## rock-salt vanadium(IV) carbide, no spin
DFT-r2SCAN results
cell volume per atom: 8.9 Å³ per atom
observed: VC (Fm-3m): volume 9.14 Å³/atom (diffraction)

## polonium(IV) oxide (space group No. 225)
DFT-r2SCAN results
cell volume per atom: 13.5 Å³ per atom
observed: volume 15.33 Å³/atom (diffraction)